Calculations on Ga3AlP2As2 [Pmm2] (P = 0.5 GPa) with AK13 yield an average ε∞ of 8.486 and a polarization-averaged long-wavelength refractive index of 2.913. With r2SCAN+SOC, we obtain for Sr2SnPbSi [Pm] (biaxially strained by -1.2% in the (010) plane) a density of states within about 0.2 eV of the Fermi energy of 0.321 states/eV per atom, a strain energy of 2.784 meV/atom and an average in-plane stress (tensile positive) of -1.154 GPa. Calculations on HfSSe [Pnma] with HSE06 yield a V/N of 21.4 A^3/atom. Calculations on molybdenum mononitride [P63/mmc] (P = 4.5 GPa) with r2SCAN yield a V/N of 9.9 A^3/atom. When MoN (P63mc) at ambient pressure is measured, the volume is 10.01 Å³/atom (diffraction).